Compound, Space group, System, Method, Remark, Atomic volume [Å^3/atom], measured
NaTaI6, "C2/m, no. 12", -, HSE06+D3, -, 41, -
MgZnO2, "P3m1, no. 156", -, PBEsol+D3, -, 12, -
MnP-type iridium monosilicide, "Pnma, no. 62", -, PBEsol, -, 14, volume 13.99 Å³/atom (diffraction)
Ti3Ru, "Pm-3n, no. 223", -, PBEsol, -, 15, -
In2AlAs2Sb, "P-3m1, no. 164", "biaxial ε∥ = -0.5%, (0001) plane", MACE-MPA-0 (machine-learned potential), -, 23, -
Li2Ge4O9, "Pca2_1, no. 29", -, r2SCAN, -, 11, "volume 11.36 Å³/atom (298 K, diffraction)"
B2Al2AsSb3, "Fmm2, no. 42", -, BLYP, -, 24, -
MgZr4N5, "Immm, no. 71", "biaxial ε∥ = +3%, (001) plane", PET-OMAD-S (machine-learned potential), -, 12, -
V4Cr, "R-3m, no. 166", -, PBEsol, -, 13, -
Mg2SnSiN4, I-4, -1.5% biaxial strain in the (001) plane, r2SCAN, -, 12, -
In4GaPAs4, Imm2, -, PBEsol, -, 26, -
InB4PSb4, "I-4, no. 82", -, r2SCAN, -, 19, -
BaSrCuAsO, "Pm, no. 6", "Pm chemical order, 57% hetero-pairs", SevenNet-0+D3(BJ) (machine-learned potential), -, 22, -
RbKSrCr2O8, "R3m, no. 160", "biaxial ε∥ = +1.5%, (0001) plane", SevenNet-0 (machine-learned potential), -, 17, -
C9H11ClN2O, "P-1, no. 2", P = 1.5 GPa, HSE06+D3, -, 9, "C9H11ClN2O (P-1) at ambient pressure: volume 10.41 Å³/atom (293 K, diffraction)"
Ca4PS2Cl, "I4/mmm, no. 139", -, r2SCAN, -, 24, -
Y2Ru6Al3B, "P-6m2, no. 187", -, MACE-MPA-0 (machine-learned potential), -, 16, -
arsenic monosulfide (AsS), "C2/c, no. 15", P = 4.5 GPa, rev-vdW-DF2, -, 21, AsS (C2/c) at ambient pressure: volume 25.07 Å³/atom (diffraction)
wolframite-type indium tantalate, -, [100] axis strained uniaxially by -3%, LAK, -, 12, unstrained InTaO4 (P2/c): volume 11.98 Å³/atom (diffraction)
InGaS2Se, "Cm, no. 8", -, PET-OMat-S (machine-learned potential), -, 26, -
WTa3S7Te, "Pm, no. 6", -, rev-vdW-DF2, -, 20, -
PtPdZnGa, "P4mm, no. 99", -, PET-OMAD-S (machine-learned potential), -, 14, -
Ga3O, "P6_322, no. 182", -, r2SCAN, -, 15, -
Ba3SrFe2Se9, "P3m1, no. 156", P = 1.5 GPa, PET-OMat-S (machine-learned potential), not the ground state, 29, -
ZrRu3N4, "Cmmm, no. 65", -, PBEsol, -, 10, -
La2N, "P6_3mc, no. 186", -, PET-OMat-S (machine-learned potential), -, 26, -
B8 magnesium telluride, -, [11-20] axis strained uniaxially by -1%, r2SCAN, -, 26, unstrained MgTe (P63mc): volume 32.42 Å³/atom (diffraction)
Ti5In4Ga, "P4/mmm, no. 123", [110] axis strained uniaxially by -1.5%, r2SCAN, -, 18, -
Zr4RuRh, P4/mmm, -, r2SCAN, -, 19, -
NaAu3ZrTe4, "P-43m, no. 215", -, r2SCAN, -, 31, -
δ-Pd2Al3, -, [1-100] axis strained uniaxially by -2%, PBEsol, -, 16, -
MnCo2Ni9, "P4/mmm, no. 123", -, MEAM (force field), -, 11, -